optB86b-vdW gives Mn₂NiPt₉ in P3̄m1 (remark: doubtful: it includes the strain energy of another functional's geometry) a MnPt₃–NiPt₃ mixing energy (Pm3̄m endmembers as reference) of 8.842 meV atom⁻¹. PET-OMAD-S (machine-learned potential) gives zinc-blende ZnS in F-43m (+4.5% shear strain between [110] and [001]) an E(ε) − E(0) of 5.798 meV atom⁻¹ and a shear stress τ of 2.155 GPa. DFT-LDA gives paramontroseite VO₂ (biaxial ε_∥ = +2%, (001) plane) a density of electronic states g(E) within roughly 0.4 eV on either side of the Fermi level of 0.590 states/eV per atom, a degree of spin polarisation around E_F of 88.57 % and a largest on-site spin moment of 1.135 μ_B. PET-OMat-S (machine-learned potential) gives Ba2SrCaCu in P4/mmm a cell volume per atom of 48 Å^3/atom. PET-OMat-S+D3(BJ) (machine-learned potential) gives MnZn₃Te₄ in P4̄2m (biaxial ε_∥ = +1.6%, (110) plane) a cell volume per atom of 29 Å^3/atom. r2SCAN-L gives MoNb₂S₆ in R3̄ (remark: doubtful: it includes the strain energy of another functional's geometry) a formation energy of -1.0 eV per atom. PET-MAD-S 1.6 (machine-learned potential) predicts that BaSr₃H₄As₄ in Imm2 has a cell volume per atom of 24 Å^3/atom. PET-OMat-S (machine-learned potential) predicts that Ni₂CuAl in I4̄m2 has a modulus of rigidity (Hill average) of 58.60 GPa, a Young's modulus (Voigt–Reuss–Hill average) of 157.0 GPa, a c11 of 211.2 GPa, a c12 of 128.5 GPa, a c13 of 149.7 GPa and a c33 of 194.2 GPa. r2SCAN+SOC predicts that Ba₂Zn₄Al₂SiGe in Amm2 has a cell volume per atom of 22 Å^3/atom. SCAN+rVV10 predicts that monoclinic As₂Te₃ (biaxial ε_∥ = -1%, (001) plane) has an E(ε) − E(0) of 1.154 meV atom⁻¹ and an average in-plane stress (tensile positive) of -0.621 GPa. PET-MAD-S 1.6 (machine-learned potential) gives CsBaF3 in R3c a formation energy of -3.6 eV per atom. SevenNet-0 (machine-learned potential) gives WMoGe₂Si₂ in Cm (remark: without LO-TO splitting) a highest optical phonon frequency at Γ of 313 cm⁻¹. HSE06 hybrid DFT predicts that Ca3AlO in Pm-3m (+0.5% uniaxial strain along [110]) has a lowest q = 0 optical phonon frequency ν_opt (minus sign if imaginary) of 151.8 cm⁻¹. DFT (PBEsol) gives CsAlC₂S₃O₃ in P1 a formation energy of -1.1 eV per atom. HSE06 hybrid DFT gives TiNbWN3 in Cm a density of electronic states g(E) within roughly 0.2 eV on either side of the Fermi level of 0.030 states/eV per atom. DFT-LDA gives PdGe in P2₁3 a density of electronic states g(E) within roughly 0.2 eV on either side of the Fermi level of 0.317 states/eV per atom. EV93 gives K₂CdThS₄ in P2/m an electron effective mass m* of 1.04 m_e. HSE03 predicts that Ta₃Mo in Immm has a density of electronic states g(E) within roughly 0.2 eV on either side of the Fermi level of 0.789 states/eV per atom and an average band velocity magnitude at E_F of 5.062 10⁵ m/s. B1WC gives Ag₂ZnSiS₄ in Pmn2₁ a calculated E_g^dir of 2.457 eV. As measured, Ag2ZnSiS4 (Pc) has an optical gap of 3.28 eV (at an unstated temperature, by diffuse reflectance spectroscopy). PET-OMat-S (machine-learned potential) gives Ba₃SrZn₂P₂Sb₂ in Pm a modulus of rigidity (Hill average) of 14.38 GPa, a Young's modulus (Voigt–Reuss–Hill average) of 36.82 GPa, an isotropic Poisson ratio (VRH) of 0.281, a polycrystalline P-wave velocity of 3.200 km/s, a S-wave velocity of the polycrystalline material of 1.767 km/s and a Θ_D (elastic) of 181.4 K. PET-OMAD-S (machine-learned potential) gives thortveitite-type In₂Si₂O₇ (uniaxial strain ε = -1.6% along [010]) a cell volume per atom of 12 Å^3/atom. In the lab, unstrained In2Si2O7 (C2/m) shows a volume of 11.89 Å³/atom (300 K, diffraction). HSE06 hybrid DFT gives Zr₂O in P3̄m1 (remark: without LO-TO splitting) a highest optical phonon frequency at Γ of 419 cm⁻¹. r2SCAN meta-GGA gives Na₃VO₈ in I4̄2m an average high-frequency dielectric constant of 2.996 and a n_∞ (orientational average) of 1.731. DFT (PBEsol) gives Nb₆MoW₅ in Imm2 a density of electronic states g(E) within roughly 0.4 eV on either side of the Fermi level of 0.689 states/eV per atom, a modulus of rigidity (Hill average) of 88.33 GPa, a Young's modulus (Voigt–Reuss–Hill average) of 237.0 GPa, a highest Γ-point phonon frequency of the simulation cell of 256.4 cm⁻¹, a NbW–NbMo mixing energy (Fd3̄m endmembers as reference) of -0.374 meV atom⁻¹ and an isotropic Poisson ratio (VRH) of 0.341.